Formula	Symmetry	Case	Theory	Remark	Result	lab value
Li₇P	Fm3̄m, No. 225	-	PBEsol	-	wavenumber of the lowest-lying optical phonon at the Brillouin zone centre (negative if imaginary) -66.23 cm⁻¹	-
SrGa₂H₂	P3̄m1, No. 164	-	PET-OMAD-S (machine-learned potential)	without LO-TO splitting	highest Γ-point phonon frequency 1314 cm⁻¹	-
ZnAl₂O₄ spinel	-	-	r²SCAN+D4	-	mean high-frequency relative permittivity 3.216; polarization-averaged long-wavelength refractive index 1.793; Δn (ne − no) 0.000	refractive index = 1.8 (gahnite, at 589 nm, approximate value)
Ti₆TaSiC₄	P6̄m2, No. 187	-	r²SCAN	-	ΔEf -0.84 eV/atom	-
In₂Al₂AsBi₃	R3m, No. 160	-	r²SCAN	-	wavenumber of the lowest-lying optical phonon at the Brillouin zone centre (negative if imaginary) 24.40 cm⁻¹	-
Cu2HgCl3I	P1	-	PET-OMAD-S (machine-learned potential)	-	ΔEf -0.48 eV/atom	-
CuGeBi	F4̄3m, No. 216	-	r²SCAN	-	mean atomic volume 21.7 Å3/atom	-
Rb₂AlH₅	P4/mmm, No. 123	-	LDA	-	wavenumber of the lowest-lying optical phonon at the Brillouin zone centre (negative if imaginary) 74.36 cm⁻¹	-
CsKAg₂ZrS₄	P2, No. 3	-	PBEsol	-	mean atomic volume 26.9 Å3/atom	-
beta-cristobalite SiO₂	I4̄2d, No. 122	+4.5% (110) biaxial strain	r²SCAN	-	computed smallest direct gap 6.128 eV	unstrained SiO2 (P42/mnm): optical gap = 8.75 eV (single crystal, 290 K, optical absorption threshold)
B₅N₃PAs	Imm2, No. 44	-	PBEsol	doubtful: the gap is so narrow that the bands may be inverted	electron band mass 0.26 mₑ	-
CaAuAlSi₂	I4̄m2, No. 119	-	mBEEF	-	mean atomic volume 18.5 Å3/atom	-
BeAg₂SnTe₄	I4̄2m, No. 121	-	PBEsol+SOC	-	mean atomic volume 29.4 Å3/atom	-
HfV₃C₄	Pm3̄m, No. 221	-	PET-MAD-S 1.6 (machine-learned potential)	-	vt (polycrystal) 4.382 km s⁻¹; Debye temperature from elastic constants 673.0 K	-
AlLaPtAu	R3m, No. 160	-	r²SCAN	-	phonon-induced electrical resistivity parallel to the basal plane at 300 K 16.73 μΩ-cm; phonon resistivity ρph parallel to c at T = 300 K 44.40 μΩ-cm; dimensionless electron–phonon coupling λel-ph 0.510; electron mean free path (EMFP) at 300 K 6.904 nm	-
InGaO₃	Cmc2₁, No. 36	+0.75% uniaxial deformation along [100]	r²SCAN+D3(BJ)	-	mean atomic volume 12.3 Å3/atom	unstrained InGaO3 (P63/mmc): volume = 11.42 Å³/atom (diffraction)
Sr₄AsP₁₁	P1, No. 1	-	PBEsol	doubtful	electron band mass 0.54 mₑ	-
GaCl₂I	C2/m, No. 12	-	evGW0@r²SCAN	-	computed energy gap 5.94 eV	-
PbSi₂Ge₃	P3m1, No. 156	lattice fixed to that of SnSi₂Ge₃	LAK	-	computed energy gap 0.00 eV	-
HfTiAg4Al2	P-6m2	on the lattice of HfTiPd4Al2	BLYP	-	N(E) within ~0.2 eV of EF 0.554 states/eV per atom	-
Rb2AuCuSe2	C2/m	on the lattice of Cs2AuCuSe2	r²SCAN	-	wavenumber of the lowest-lying optical phonon at the Brillouin zone centre (negative if imaginary) 24.17 cm⁻¹; mean high-frequency relative permittivity 4.064; polarization-averaged long-wavelength refractive index 2.016	-
tetragonal YNbO4	I41/a	+2.4% biaxial strain in the (001) plane	PBEsol	-	static dielectric constant κ 20.4	-
CsKPdGe₂	P6̄m2, No. 187	-	PBEsol	without LO-TO splitting	highest Γ-point phonon frequency 382 cm⁻¹	-
CdSn₃O₄	Amm2, No. 38	-1% (001) biaxial strain	r²SCAN+rVV10	-	N(E) within ~0.2 eV of EF 0.051 states/eV per atom	-
Co₂ZrGe₂	I4/mmm, No. 139	-0.8% (110) biaxial strain	PBEsol	-	N(E) within ~0.2 eV of EF 0.627 states/eV per atom; E(ε) − E(0) 2.071 meV per atom; average of the two in-plane principal stresses (tension taken as positive) -2.929 GPa	-
NaLi3Be2Te3S	Cm	-	HSE06	-	mass per unit volume 3.733 g/cc; nearest-neighbor distance averaged over all atoms 2.460 angstrom; cell length a 12.89 angstrom; lattice constant b 5.919 angstrom; length of lattice vector c 6.328 angstrom; β (conventional cell) 118.5 °	-
CaZnSi	P6₃/mmc, No. 194	-	PBEsol	-	cell length a 4.181 angstrom; length of lattice vector c 8.075 angstrom; mass per unit volume 3.629 g/cc; nearest-neighbor distance averaged over all atoms 2.658 angstrom	-
LiAlSi2O6	C222	-	PBEsol	-	mean atomic volume 13.2 Å3/atom	LiAlSi2O6 (C2/c): volume = 9.72 Å³/atom (diffraction)
RuAl₂	I4/mmm, No. 139	-	r²SCAN	-	cell length a 3.122 angstrom; length of lattice vector c 8.434 angstrom; mass per unit volume 6.262 g/cc; nearest-neighbor distance averaged over all atoms 2.584 angstrom; shortest interatomic distance involving Ru 2.584 angstrom	RuAl2 (Fddd): density = 6.206 g/cm³ (X-ray)
BaAg2HfSeS3	P1	-	HSE06	-	computed energy gap 1.68 eV	-
Co7Ag	Fm-3m	-	r²SCAN	-	ΔEf 0.21 eV/atom	-
In₄AuSb₅	I4̄, No. 82	-	r²SCAN	-	mass per unit volume 6.201 g/cc; nearest-neighbor distance averaged over all atoms 2.756 angstrom; average Au-site bond length (4 nearest neighbors) 2.672 angstrom	-